Simulation summary

Fe₂Co₂Au₃ in No. 107 | EAM (force field) (remark: doubtful: it relaxed to a cell whose proportions differ from the given one's by over 8%) | modulus of rigidity (Hill average) 36.80 GPa | VRH Young's modulus 102.6 GPa | elastic stiffness coefficient c11 229.5 GPa | elastic stiffness coefficient c12 147.2 GPa | elastic stiffness coefficient c13 162.9 GPa | elastic stiffness coefficient c33 154.7 GPa
SnPb₃C₂Ge₂ in No. 156 | PET-OMat-S (machine-learned potential) | modulus of rigidity (Hill average) 25.02 GPa | VRH Young's modulus 64.11 GPa | elastic stiffness coefficient c11 75.25 GPa | elastic stiffness coefficient c12 30.94 GPa | elastic stiffness coefficient c13 32.31 GPa | elastic stiffness coefficient c33 102.0 GPa
Si | PBE | modulus of rigidity (Hill average) 62.69 GPa | VRH Young's modulus 152.3 GPa | elastic stiffness coefficient c11 153.2 GPa | elastic stiffness coefficient c12 56.81 GPa | elastic stiffness coefficient c44 74.76 GPa [measured: shear modulus 66.5 GPa, Young's modulus 160 GPa (300 K, nominal value), C11 165.78 GPa (single crystal, 298 K), C12 64 GPa (cubic, single crystal, 298 K), C44 80 GPa (cubic, single crystal, 298 K, adiabatic)]
cubic AlP | PBEsol | modulus of rigidity (Hill average) 45.49 GPa | VRH Young's modulus 116.2 GPa | elastic stiffness coefficient c11 127.8 GPa | elastic stiffness coefficient c12 66.29 GPa | elastic stiffness coefficient c44 59.17 GPa
TiNbMoN₃ in No. 156 | SevenNet-0 (machine-learned potential) | modulus of rigidity (Hill average) 49.49 GPa | VRH Young's modulus 137.8 GPa | elastic stiffness coefficient c11 337.8 GPa | elastic stiffness coefficient c12 193.6 GPa | elastic stiffness coefficient c13 186.2 GPa | elastic stiffness coefficient c33 208.7 GPa
Hf₅CN₄ in No. 166 | SevenNet-l3i5 (machine-learned potential) | modulus of rigidity (Hill average) 126.5 GPa | VRH Young's modulus 325.8 GPa | elastic stiffness coefficient c11 421.0 GPa | elastic stiffness coefficient c12 173.8 GPa | elastic stiffness coefficient c13 180.5 GPa | elastic stiffness coefficient c33 394.7 GPa
Li₂ZrN₂ in No. 164 | MACE-MPA-0 (machine-learned potential) | modulus of rigidity (Hill average) 109.3 GPa | VRH Young's modulus 262.1 GPa | elastic stiffness coefficient c11 330.9 GPa | elastic stiffness coefficient c12 76.50 GPa | elastic stiffness coefficient c13 66.18 GPa | elastic stiffness coefficient c33 240.1 GPa
GaAlAsBi in No. 25 | PBE (remark: doubtful) | modulus of rigidity (Hill average) 26.16 GPa | VRH Young's modulus 66.37 GPa | Poisson's ratio (Hill) 0.269 | longitudinal wave speed cL in a polycrystal 3.843 km s⁻¹ | isotropic aggregate VS 2.162 km s⁻¹ | Debye temperature ΘD from the average sound velocity 235.2 K
CdPb₂Te₃ in No. 5 | PET-OMat-S (machine-learned potential) | modulus of rigidity (Hill average) 12.40 GPa | VRH Young's modulus 32.30 GPa | Poisson's ratio (Hill) 0.302 | longitudinal wave speed cL in a polycrystal 2.482 km s⁻¹ | isotropic aggregate VS 1.322 km s⁻¹ | Debye temperature ΘD from the average sound velocity 133.8 K
YSc₄N₅ in No. 12 | MACE-MPA-0 (machine-learned potential) | modulus of rigidity (Hill average) 148.2 GPa | VRH Young's modulus 348.4 GPa | Poisson's ratio (Hill) 0.176 | longitudinal wave speed cL in a polycrystal 9.049 km s⁻¹ | isotropic aggregate VS 5.675 km s⁻¹ | Debye temperature ΘD from the average sound velocity 807.6 K
MgSnP2 in P3m1 | SevenNet-l3i5 (machine-learned potential) | modulus of rigidity (Hill average) 21.35 GPa | VRH Young's modulus 55.95 GPa | elastic stiffness coefficient c11 75.85 GPa | elastic stiffness coefficient c12 35.99 GPa | elastic stiffness coefficient c13 28.98 GPa | elastic stiffness coefficient c33 104.6 GPa
PbS in No. 225, with the lattice vectors of PbSe | SevenNet-0 (machine-learned potential) | modulus of rigidity (Hill average) 17.89 GPa | VRH Young's modulus 45.54 GPa | elastic stiffness coefficient c11 67.70 GPa | elastic stiffness coefficient c12 16.15 GPa | elastic stiffness coefficient c44 13.97 GPa | Poisson's ratio (Hill) 0.272 [measured: unstrained PbS (Fm-3m): shear modulus 31.9 GPa (295 K, Voigt-Reuss-Hill average of measured elastic constants), C44 24.8 GPa (300 K), Poisson's ratio 0.267 (treated as isotropic solid); unstrained PbS (cubic, Fm-3m): Young's modulus 84 GPa (polycrystal, 293 K); unstrained PbS (galena, Fm-3m): C12 28.9 GPa (298 K); unstrained PbS (rock salt, Fm-3m): C11 127 GPa (300 K)]
TiNb₂Mo₃N₆ in No. 156 | PET-OMAD-S (machine-learned potential) | modulus of rigidity (Hill average) 192.2 GPa | VRH Young's modulus 480.9 GPa | elastic stiffness coefficient c11 505.6 GPa | elastic stiffness coefficient c12 196.8 GPa | elastic stiffness coefficient c13 208.3 GPa | elastic stiffness coefficient c33 688.7 GPa
YP in Fm-3m | CHGNet 0.3.0 (machine-learned potential) | modulus of rigidity (Hill average) 24.29 GPa | VRH Young's modulus 66.78 GPa | elastic stiffness coefficient c11 148.2 GPa | elastic stiffness coefficient c12 59.06 GPa | elastic stiffness coefficient c44 15.79 GPa | Poisson's ratio (Hill) 0.375
CsCl-type CsI in Pm-3m | SevenNet-0 (machine-learned potential) | modulus of rigidity (Hill average) 4.19 GPa | VRH Young's modulus 11.00 GPa | elastic stiffness coefficient c11 20.16 GPa | elastic stiffness coefficient c12 4.47 GPa | elastic stiffness coefficient c44 2.68 GPa | Poisson's ratio (Hill) 0.311 [measured: shear modulus 7.1 GPa (cubic, 293 K, polycrystal average from single-crystal data), Young's modulus 18 GPa, C11 24.6 GPa (300 K), C12 6.7 GPa (300 K), C44 6.2 GPa (single crystal, 293 K, ultrasonic), Poisson's ratio 0.254 (CsCl type, 295 K, Hill average of measured single-crystal constants, ultrasonic pulse)]
Pb₂HfSnO₆ in No. 123 | PBEsol | modulus of rigidity (Hill average) 89.03 GPa | VRH Young's modulus 227.9 GPa | elastic stiffness coefficient c11 320.9 GPa | elastic stiffness coefficient c12 94.09 GPa | elastic stiffness coefficient c13 98.60 GPa
MgZnSiO₄ in No. 74 | SevenNet-0 (machine-learned potential) | modulus of rigidity (Hill average) 88.97 GPa | VRH Young's modulus 229.2 GPa
Ga2PAs in P-4m2 | PET-MAD-S 1.6 (machine-learned potential) | modulus of rigidity (Hill average) 44.94 GPa | VRH Young's modulus 111.0 GPa | elastic stiffness coefficient c11 138.3 GPa | elastic stiffness coefficient c12 22.40 GPa | elastic stiffness coefficient c13 49.36 GPa | elastic stiffness coefficient c33 110.6 GPa
Co2Cu3Al5 in P4/mmm | SevenNet-l3i5 (machine-learned potential) | modulus of rigidity (Hill average) 36.40 GPa | VRH Young's modulus 100.4 GPa | elastic stiffness coefficient c11 186.5 GPa | elastic stiffness coefficient c12 122.9 GPa | elastic stiffness coefficient c13 127.0 GPa | elastic stiffness coefficient c33 140.7 GPa
BaSe in Fm-3m, on the lattice of BaS | r2SCAN | modulus of rigidity (Hill average) 26.98 GPa | VRH Young's modulus 70.23 GPa | elastic stiffness coefficient c11 140.2 GPa | elastic stiffness coefficient c12 18.38 GPa | elastic stiffness coefficient c44 14.52 GPa
Cd₂ZnTe₃ in No. 156 | LDA | modulus of rigidity (Hill average) 17.64 GPa | VRH Young's modulus 47.09 GPa | elastic stiffness coefficient c11 73.79 GPa | elastic stiffness coefficient c12 34.64 GPa | elastic stiffness coefficient c13 32.15 GPa
Ge | Tersoff (force field) | modulus of rigidity (Hill average) 57.92 GPa | VRH Young's modulus 138.5 GPa | energy relative to the lonsdaleite phase 0.000 meV/atom | Poisson's ratio (Hill) 0.196 | theoretical Vickers hardness (Hv, empirical model) 8.746 GPa | longitudinal wave speed cL in a polycrystal 5.359 km s⁻¹ [measured: shear modulus 54.5 GPa (isotropic aggregate from single-crystal data), Young's modulus 129 GPa, Poisson's ratio 0.207 (isotropic average of measured elastic constants), Knoop hardness 7.65 GPa, longitudinal speed of sound 5.5 km/s (single crystal)]
FeCoNi in No. 25 | EAM (force field) | modulus of rigidity (Hill average) 55.70 GPa | VRH Young's modulus 149.1 GPa [measured: FeCoNi (Fm-3m): Young's modulus 162 GPa (polycrystal); FeCoNi (fcc, Fm-3m): shear modulus 62.1 GPa]
Al₅P₃As₂ in No. 119 | PET-OMAD-S+D3(BJ) (machine-learned potential) | modulus of rigidity (Hill average) 39.02 GPa | VRH Young's modulus 100.8 GPa | elastic stiffness coefficient c11 142.2 GPa | elastic stiffness coefficient c12 37.16 GPa | elastic stiffness coefficient c13 63.94 GPa | elastic stiffness coefficient c33 114.2 GPa
Fe₄Ni in No. 139 | MEAM (force field) | modulus of rigidity (Hill average) 66.82 GPa | VRH Young's modulus 177.3 GPa | elastic stiffness coefficient c11 205.1 GPa | elastic stiffness coefficient c12 149.6 GPa | elastic stiffness coefficient c13 151.2 GPa | elastic stiffness coefficient c33 223.6 GPa
AlWN₂ in No. 194 | SevenNet-l3i5 (machine-learned potential) | modulus of rigidity (Hill average) 45.49 GPa | VRH Young's modulus 129.7 GPa | elastic stiffness coefficient c11 406.9 GPa | elastic stiffness coefficient c12 320.8 GPa | elastic stiffness coefficient c13 185.7 GPa | elastic stiffness coefficient c33 436.9 GPa
W₂MoO₉ in No. 65 | PBE | modulus of rigidity (Hill average) 109.8 GPa | VRH Young's modulus 271.6 GPa | Poisson's ratio (Hill) 0.236 | longitudinal wave speed cL in a polycrystal 7.599 km s⁻¹ | isotropic aggregate VS 4.466 km s⁻¹
TiSi4C5 in R3m | MACE-MPA-0 (machine-learned potential) | modulus of rigidity (Hill average) 112.4 GPa | VRH Young's modulus 283.3 GPa | elastic stiffness coefficient c11 379.2 GPa | elastic stiffness coefficient c12 133.2 GPa | elastic stiffness coefficient c13 95.04 GPa | elastic stiffness coefficient c33 367.6 GPa
GeSSe in No. 156 | r2SCAN+rVV10 | modulus of rigidity (Hill average) 24.48 GPa | VRH Young's modulus 61.23 GPa | elastic stiffness coefficient c11 151.9 GPa | elastic stiffness coefficient c12 44.17 GPa | elastic stiffness coefficient c13 10.98 GPa
HfTiN in No. 31 | PET-OMat-S (machine-learned potential) | modulus of rigidity (Hill average) 109.9 GPa | VRH Young's modulus 276.2 GPa | Poisson's ratio (Hill) 0.257 | longitudinal wave speed cL in a polycrystal 5.947 km s⁻¹ | isotropic aggregate VS 3.402 km s⁻¹ | Debye temperature ΘD from the average sound velocity 466.8 K
TiGeO4 in Cmmm | PBEsol | modulus of rigidity (Hill average) 122.1 GPa | VRH Young's modulus 312.0 GPa | Poisson's ratio (Hill) 0.278 | longitudinal wave speed cL in a polycrystal 8.800 km s⁻¹ | isotropic aggregate VS 4.883 km s⁻¹
CeYIr₆B₄ in No. 191 | MACE-MPA-0 (machine-learned potential) | modulus of rigidity (Hill average) 118.9 GPa | VRH Young's modulus 307.3 GPa | elastic stiffness coefficient c11 435.1 GPa | elastic stiffness coefficient c12 144.5 GPa | elastic stiffness coefficient c13 191.3 GPa | elastic stiffness coefficient c33 313.4 GPa